Simulation summary

formula & space group & system & method & remark & result & experimental value \\
\hline
Na4GaCl5 & C2/m & - & r2SCAN & - & ε∞ (isotropic average) 2.878; direction-averaged n(0) 1.696 & - \\
Al2AsSb & Pmm2 & - & PBEsol & - & lowest zone-centre optic mode frequency (negative when imaginary) 50.79 cm-1 & - \\
InLi2CaS4 & I-42m & - & vdW-DF-cx & doubtful: it relaxed to a cell whose proportions differ from the given one's by over 8% & formation energy per atom -1.3 eV/atom & - \\
Cd2MgBeTe4 & Cm & - & r²SCAN-L & - & volume 31 Å³ per atom & - \\
Zn4S3Te & P3m1 & - & PBEsol & - & volume 21 Å³ per atom & - \\
MoZrS4 & Cm & - & r²SCAN+D3(BJ)+SOC & - & near-Fermi-level density of states (DOS, window half-width ≈ 0.2 eV) 0.539 states/eV per atom & - \\
defect zincblende Si3P4 & - & - & vdW-DF & without LO-TO splitting & highest optical phonon frequency at Γ 487 cm-1 & Si3P4 (P-43m): highest zone-centre phonon 494 cm⁻¹ (nanostructure, infrared absorption) \\
CuAuGa2S4 & I-4 & on the lattice of CuAuAl2S4 & r2SCAN & - & avg. NN distance rNN 2.309 Å; mean bond length between the Ga site and its 4 nearest neighbours 2.288 Å & - \\
Zn3CaSeTe3 & R3m & at a pressure of 4 GPa & PBEsol & without LO-TO splitting & highest optical phonon frequency at Γ 258 cm-1 & - \\
Cd3PBrI2 & Pm & +1.5% [010] uniaxial strain, lateral dimensions fixed & DSH & - & calculated direct band gap 2.917 eV & - \\
TaAsO5 & P4/n & - & r2SCAN & - & cell parameter a 6.610 Å; c lattice constant 3.968 Å; density 6.433 g/cm3 & - \\
CaHN & I4mm & lattice parameters set to SrHN values & optB88-vdW & - & calculated Eg 1.5 eV & - \\
GaRh2BaAs & I4mm & -1% (100) biaxial strain & HSE06 & - & near-Fermi-level density of states (DOS, window half-width ≈ 0.2 eV) 0.204 states/eV per atom; strain energy 1.762 meV atom⁻¹; mean in-plane stress (negative in compression) -1.322 GPa & - \\
Rb4SeSO6 & P3m1 & - & SevenNet-0 (machine-learned potential) & - & formation energy per atom -1.6 eV/atom & - \\
TiNbC & P4/nmm & - & PET-MAD-S 1.6 (machine-learned potential) & - & formation energy per atom -0.6 eV/atom & - \\
Ga4NP2Sb & P-4m2 & - & SevenNet-l3i5 (machine-learned potential) & - & volume 20 Å³ per atom & - \\
AlInB2N4 & Pm & - & r2SCAN & - & calculated Eg 2.6 eV & - \\
Ru4NbTi3 & Pmmm & - & r2SCAN & - & volume 15 Å³ per atom & - \\
AuTa5 & P2/m & - & PBEsol & - & near-Fermi-level density of states (DOS, window half-width ≈ 0.4 eV) 0.912 states/eV per atom & - \\
CdNaP & P4/nmm & - & AK13 & - & hole effective mass (harmonic mean over directions) 0.603 m₀ & - \\
LiScPtSi & F-43m & - & PBEsol & - & compression modulus 135 GPa & - \\
B3N2P & I-4m2 & uniaxial strain ∥ [100]: +3% & GFN1-xTB (tight binding) & without LO-TO splitting & highest optical phonon frequency at Γ 971 cm-1 & - \\
Zn4MgSe5 & R-3m & - & PBEsol & without LO-TO splitting & highest optical phonon frequency at Γ 277 cm-1 & - \\
Sn4PdCo2 & R-3m & - & HSE06 & - & lowest zone-centre optic mode frequency (negative when imaginary) 92.31 cm-1 & - \\